Calculated properties

SnSiO3 in R32 by MACE-MPA-0 (machine-learned potential) => enthalpy of formation -1.77 eV/atom
HfZr₅N₆ in No. 12, under biaxial strain of +1.5% in the (010) plane by PET-OMAD-S (machine-learned potential) => mean atomic volume 11.9 Å³/atom
Bi₂Sb₂P₃I₃ in No. 8, under biaxial strain of -0.5% in the (001) plane by PBE+D3(BJ) => mean atomic volume 30.2 Å³/atom
Mg₃Zn₅S₈ in No. 6, under biaxial strain of +1% in the (100) plane by PET-OMAD-S (machine-learned potential) => strain energy per atom 1.380 meV per atom, mean in-plane stress (negative in compression) 1.085 GPa
Hf₂MoVO₈ in No. 35 by DFT (PBEsol) => enthalpy of formation -2.86 eV/atom
LaCaBi in No. 139 by DFT (PBEsol) => calculated E_gap 0.00 eV
Fe in I4/mmm by PET-OMat-S (machine-learned potential) (remark: doubtful) => mean atomic volume 10.3 Å³/atom; vs observed: Fe (Im-3m): volume = 11.70 Å³/atom (8 K, diffraction)
Gd₂Au₂GaSb in No. 187 by DFT (PBEsol) => mean atomic volume 22.4 Å³/atom
AlNbC₂ in No. 186, constrained to the GaNbC₂ lattice by DFT (PBE) => lowest ω_opt(Γ) (< 0 if imaginary) 86.24 cm⁻¹
Ba3Fe2MoO9 in P63/mmc by PBE+U => lattice constant a 5.790 Å, cell length c 14.25 Å
InGaPSb in Pmm2, +2% biaxial strain in the (001) plane by DFT (PBEsol) => strain energy per atom 5.360 meV per atom, mean in-plane stress (negative in compression) 1.597 GPa
K₅NaS₃ in No. 189 by PET-MAD-S 1.6+D3(BJ) (machine-learned potential) => enthalpy of formation -1.18 eV/atom
BiAlO₃ in No. 160, pressure: 5 GPa by DFT (PBEsol) => lattice constant a 5.301 Å, cell length c 6.608 Å, mass density 8.798 g/cm^3, average nearest-neighbor distance 1.937 Å, shortest Bi–neighbor distance in the first coordination shell 2.290 Å, longest Bi bond length in the first coordination shell 2.290 Å; vs observed: BiAlO3 (perovskite, R3c) at ambient pressure: density = 8.201 g/cm³ (from unit-cell volume)
InGaSe₂, sheet, in-plane εxx = εyy = +4.8% by WC => E_vac − E_VBM 5.65 eV
Zn₃CTe in No. 47 by SCAN => DOS within ~0.2 eV of EF 0.203 states/eV per atom
GaAlN₂ in No. 156, P3m1 atomic arrangement with 50% mixed pairs by DFT (LDA) => mean atomic volume 10.9 Å³/atom
Ba₂LaAg₃O₆ in No. 123 by DFT (PBE) (remark: doubtful: it includes the strain energy of another functional's geometry) => enthalpy of formation -1.67 eV/atom
barium iron tantalate in No. 123, under biaxial strain of -3% in the (001) plane by vdW-DF-cx (remark: not the ground state) => net magnetic moment μ 0.39 Bohr magnetons per atom
SnWO₅ in No. 38, under biaxial strain of +2% in the (010) plane by MACE-MPA-0 (machine-learned potential) => strain energy per atom 12.92 meV per atom, mean in-plane stress (negative in compression) 6.776 GPa
In₃GaO₆ in No. 148, R-3 atomic arrangement with 50% mixed pairs by DFT (PBE) => mean atomic volume 12.4 Å³/atom
MgZnO₂ in No. 164, uniaxially strained by +2.4% along [11-20], zero transverse strain by r2SCAN+D3(BJ)-ATM => me* 0.34 m0
Cu₂InScO₄ in No. 164, under biaxial strain of -0.75% in the (11-20) plane by DFT (PBE) => strain energy per atom 1.449 meV per atom, mean in-plane stress (negative in compression) -2.132 GPa
SmLaRh₂Pt₂ in No. 44, (001)-plane biaxial strain: +3%, cell clamped out of plane by DFT (PBE) => net magnetic moment μ 0.95 Bohr magnetons per atom
LaCoPS in No. 129 by MACE-MPA-0 (machine-learned potential) => elastic stiffness c11 158.0 GPa, elastic stiffness c12 39.86 GPa, elastic stiffness c13 104.8 GPa, elastic stiffness c33 174.6 GPa, elastic stiffness c44 64.11 GPa